Simulation summary

PET-OMat-S (machine-learned potential) gives Nb₂Co₂GeSi [No. 26] an average volume per atom of 13.9 Å^3/atom.
r2SCAN+rVV10 gives Mo₂CrS₂Se₄ [No. 156] (remark: not the ground state; doubtful) an average volume per atom of 19.7 Å^3/atom.
DFT-r2SCAN predicts that KLaSn2O6 [I-42m] (+2% biaxial strain in the (001) plane) has an average volume per atom of 13.6 Å^3/atom.
optB88-vdW predicts that 1T-titanium(IV) telluride (-1% biaxial strain in the (11-20) plane) has an average volume per atom of 28.0 Å^3/atom. Experimentally, unstrained TiTe2 (P-3m1) has a volume of 26.76 Å³/atom (diffraction).